Calculated properties

[SCAN] Bi2S3, two-dimensional (2D) nanosheet, +1% in-plane biaxial strain: average electron effective mass = 0.23 mₑ
[DFT-PBEsol] CdSn5O6, two-dimensional (2D) nanosheet: mean NN distance = 2.169 Å, thickness d from the bottommost to the topmost atom = 2.370 Å, a = 4.172 Å, unit-cell edge length b = 10.65 Å, mean Cd-site bond distance (CN = 4) = 2.191 Å
[PBEsol+D3(BJ)] elpasolite Cs2LiLaCl6 (Fm-3m), pressure: 2 GPa: calculated lowest direct band-gap energy E_dir = 4.782 eV
[TPSS] 2H-WSSe (P63mc): average electron effective mass = 0.47 mₑ
[DFT-PBE] Li6InAuS4 (R-3) (remark: doubtful: it includes the strain energy of another functional's geometry): formation energy from the elements = -0.89 eV/atom
[EAM (force field)] rhombohedral CoFe (R-3m): volume per atom = 11.3 Å³ per atom; vs experimental value: CoFe (Pm-3m): volume 11.66 Å³/atom (diffraction)
[DFT (LDA)] tetragonal ZrO2 (P42/nmc), (100) plane strained biaxially by -3% (remark: doubtful): reciprocal of the direction-averaged inverse hole effective mass = 1.462 mₑ
[DFT-PBE] triclinic SnSiGeO6 (P1), (001) plane strained biaxially by -1.5% (remark: doubtful): reciprocal of the direction-averaged inverse hole effective mass = 4.241 mₑ
[DFT (LDA)] orthorhombic CaPbZr2O6 (Pmm2): formation energy from the elements = -3.21 eV/atom
[DFT-PBEsol] VN (P63/mmc): lowest q = 0 optical phonon frequency ν_opt (minus sign if imaginary) = 257.4 cm⁻¹
[PBEsol+D3(BJ)] sinoite (Si2N2O): calculated energy band gap = 5.39 eV
[DFT-PBE] trigonal ZrW5N6 (P-31m), [1-100] axis strained uniaxially by -1%: a = 4.967 Å, c lattice constant = 5.831 Å, D_calc = 14.48 g/cm3, mean NN distance = 2.192 Å, minimum first-shell coordination distance d_min of W = 2.175 Å, maximum distance from W to its first-shell neighbors = 2.227 Å
[DFT-PBE] hexagonal Ta5Si3 (P63/mcm): volume per atom = 16.2 Å³ per atom; vs experimental value: Ta5Si3 (I4/mcm): volume 15.44 Å³/atom (diffraction)
[DFT-PBE] trigonal Zr3CN2 (P-3m1), (0001) plane strained biaxially by +1%: calculated energy band gap = 0.00 eV
[DFT-PBE] ZrAs (Fm-3m), +1.5% biaxial strain in the (001) plane, other dimensions held (remark: doubtful): strain energy per atom = 7.854 meV/atom
[PBE+D3(BJ)] Al2SeS (P-6m2), -3.6% biaxial strain in the (0001) plane, other dimensions held: calculated lowest direct band-gap energy E_dir = 2.358 eV
[DFT-PBEsol] monoclinic ZrMoN2 (C2/m), (001) plane strained biaxially by -0.8%: strain energy per atom = 1.871 meV/atom, average in-plane stress (tensile positive) = -3.456 GPa
[SevenNet-0 (machine-learned potential)] cubic Ca6HfO8 (Fm-3m): volume per atom = 14.8 Å³ per atom
[PBE+D3(BJ)] rhombohedral PbCdTe2 (R3m): a = 4.533 Å, c lattice constant = 24.99 Å, D_calc = 6.439 g/cm3, mean NN distance = 2.884 Å
[DFT-PBE] rhombohedral Fe2PI (R3m), same cell size and shape as Mn2PI (remark: doubtful): mean NN distance = 2.377 Å, mean Fe-site bond distance (CN = 3) = 2.321 Å
[DFT (LDA)] rock-salt ScN (Fm-3m), +1.5% biaxial strain in the (001) plane: calculated energy band gap = 0.00 eV; vs experimental value: unstrained ScN (Fm-3m): band gap 0.9 eV
[LAK] 3C-GaP: volume per atom = 21.0 Å³ per atom; vs experimental value: volume 20.24 Å³/atom (diffraction)
[DFT-PBE] rhombohedral Li2TaNbO6 (R-3), (0001) plane strained biaxially by +2%: reciprocal of the direction-averaged inverse hole effective mass = 1.951 mₑ, strain energy per atom = 5.791 meV/atom, average in-plane stress (tensile positive) = 4.556 GPa
[PW91] monoclinic AlTaN2O (C2/m): calculated energy band gap = 1.31 eV
[PBE+D3(BJ)] monoclinic Hg3S2Te (C2), (100) plane strained biaxially by +2.4%: volume per atom = 26.8 Å³ per atom
[PET-OMAD-S (machine-learned potential)] Nb3VC2N2 (R3m): volume per atom = 10.3 Å³ per atom
[rev-vdW-DF2] monoclinic PbMgS2 (Cm): formation energy from the elements = -0.90 eV/atom
[DFT-PBE] tetragonal CoAl6 (I4/mmm): near-Fermi-level density of states (DOS, window half-width ≈ 0.2 eV) = 0.431 states/eV per atom
[DFT-r2SCAN] tetragonal SnSi4Ge5 (I-4), [001] axis strained uniaxially by +1.6%: a = 8.892 Å, c lattice constant = 5.746 Å, D_calc = 4.343 g/cm3, mean NN distance = 2.429 Å, minimum first-shell coordination distance d_min of Si = 2.404 Å, maximum distance from Si to its first-shell neighbors = 2.428 Å
[AM05] monoclinic MgZn4O5 (Cm), (100) plane strained biaxially by +1%: calculated energy band gap = 1.18 eV; vs experimental value: Mg0.2Zn0.8O (wurtzite, P63mc): band gap 3.58 eV (film, 300 K, UV-Vis transmittance and reflectance)
[DFT-PBEsol] Ba2ZnOsO6 (Fm-3m), at 3 GPa: volume per atom = 12.7 Å³ per atom
[revPBE] orthorhombic Pb8SSe7 (Pmmm) (remark: doubtful: it includes the strain energy of another functional's geometry): formation energy from the elements = -0.52 eV/atom